Computed values

Calculations on TiNbMoCu₅ (space group P4/mmm) with optB88-vdW yield a density of states within about 0.2 eV of the Fermi energy of 0.852 states/eV per atom.
With r²SCAN, we obtain for KLaSe₂ (space group R3̄m) (on the lattice of KSmSe2) (remark: without LO-TO splitting) a highest optical phonon frequency at Γ of 179 cm-1.
With r2SCAN+D4, we obtain for zinc-blende BeSe (space group F-43m) (at 10 GPa) a static εr of 7.0.
Calculations on Rb₂K₃AuO₂Te (space group Pmm2) (on the lattice of Rb2K3AgO2Te) with SCAN+rVV10 yield a theoretical bandgap of 1.38 eV.
With rMS-RPBEl, we obtain for La₂MgZnN (space group P4/mmm) a density of states within about 0.2 eV of the Fermi energy of 0.736 states/eV per atom.
Calculations on Cd₃PbSe₄ (space group Pm3̄m) with r²SCAN yield a V/N of 24.6 Å3/atom.
With HSE, we obtain for In₃GaP₃As (space group Pm) (-2.25% biaxial strain in the (001) plane) a V/N of 24.2 Å3/atom.
Calculations on La₃InS (space group Pm3̄m) with GGA-PBEsol yield a Voigt-Reuss-Hill Poisson ratio ν_VRH of 0.286, a vL (polycrystal) of 4.024 km s⁻¹, a vt (polycrystal) of 2.205 km s⁻¹ and a Debye temperature ΘD from the average sound velocity of 230.4 K.
In the lab, unstrained Zn3WN4 (Pmn21) shows a band gap of 4.0 eV (powder, diffuse reflectance). Calculations on Zn₃WN₄ (space group I4̄2m) (-3% biaxial strain in the (100) plane) with TASK yield a theoretical bandgap of 2.74 eV.
With GGA-PBEsol, we obtain for SrPdFeGe₂ (space group F222) a lattice parameter along the a axis of 6.004 Å, a b-axis lattice constant of 6.001 Å, a length of lattice vector c of 10.29 Å, a theoretical density of 7.076 g cm⁻³, an avg. NN distance rNN of 2.611 Å and an average distance between Fe and its 4 nearest neighbours of 2.439 Å.
With GGA-PBEsol, we obtain for CaRhAl₅ (space group P4/mmm) a formation energy of -0.47 eV atom⁻¹.
With PET-OMat-S (machine-learned potential), we obtain for Hg₃MgZn₃Se₇ (space group P1) a vt (polycrystal) of 1.779 km s⁻¹ and a Debye temperature ΘD from the average sound velocity of 197.9 K.
With vdW-DF, we obtain for BaNi₂P₂ (space group I4/mmm) a density of states within about 0.2 eV of the Fermi energy of 0.768 states/eV per atom.
Calculations on Co₃Ag₂Ru₃ (space group P3m1) with r2SCAN+rVV10 (remark: not the ground state) yield a V/N of 13.4 Å3/atom.
Calculations on MoNiAl₂ (space group P4/mmm) with r²SCAN yield a formation energy of -0.37 eV atom⁻¹.
With r2SCAN+SOC, we obtain for Ti₅NbC₃N₃ (space group P3m1) a density of states within about 0.4 eV of the Fermi energy of 0.328 states/eV per atom.
Calculations on ordered Ga₀.₂₅Al₀.₇₅Sb (space group Pmm2) with WC yield a formation energy of -0.14 eV atom⁻¹.
Calculations on Mg2ScAg3 (space group P4/mmm) with HSE yield a V/N of 19.1 Å3/atom.
Calculations on ordered HgSe₀.₇₅Te₀.₂₅ (space group R3m) with WC (remark: doubtful: it includes the strain energy of another functional's geometry) yield a formation energy of -0.15 eV atom⁻¹.
With LAK, we obtain for AlIn₃S₂Se₄ (space group Cm) a theoretical bandgap of 2.07 eV.
With LDA, we obtain for BeCdSeTe (space group Pmm2) a lowest zone-centre optic mode frequency (negative when imaginary) of 65.86 cm-1.
Calculations on InBiO₄ (space group Cmmm) (-0.75% biaxial strain in the (001) plane) with HSE yield a theoretical minimum direct band gap of 1.004 eV, a total energy per atom referenced to zero strain of 1.153 meV/atom and an average in-plane stress (σxx + σyy)/2 (tensile > 0) of -1.794 GPa.
Calculations on VPd₂Pt (space group P4/mmm) (-2.4% biaxial strain in the (100) plane, other dimensions held) with r²SCAN yield a net magnetic moment μ of 0.33 μ_B/atom.
With r²SCAN, we obtain for BaMgOS (space group P63mc) a formation energy of -2.42 eV atom⁻¹.
Calculations on ZrPt₂Ga (space group P6₃/mmc) with HSEsol yield a theoretical bandgap of 0.00 eV.
Calculations on Ba₄NaCuO₆ (space group C2/m) with r²SCAN (remark: doubtful) yield a conduction-band effective mass of 4.85 m_0.
Calculations on InAl₃P₂As₂ (space group R3m) with GGA-PBEsol yield a lowest zone-centre optic mode frequency (negative when imaginary) of 50.35 cm-1, a mean clamped-ion dielectric constant of 9.556, a long-wavelength refractive index n∞ averaged over polarisation directions of 3.091 and a refractive index difference ne − no of 0.022.
With evGW0@r2SCAN, we obtain for Al₇NP₆ (space group I4̄m2) a theoretical bandgap of 2.45 eV.
With PET-OMAD-S (machine-learned potential), we obtain for BSi2Sb (space group I-42d) a formation energy of 0.11 eV atom⁻¹.
Calculations on K₂Tl₂Se₃S (space group Fmm2) with PET-OMAD-S (machine-learned potential) yield a formation energy of -0.63 eV atom⁻¹.
Calculations on TaCuAl (space group Imma) with HSE (remark: without LO-TO splitting) yield a highest optical phonon frequency at Γ of 502 cm-1.
Calculations on Ca2MgO3 (space group Immm) (at 1.5 GPa) with r2SCAN+D4 yield a lowest zone-centre optic mode frequency (negative when imaginary) of 56.16 cm-1, a mean clamped-ion dielectric constant of 3.441 and a long-wavelength refractive index n∞ averaged over polarisation directions of 1.855.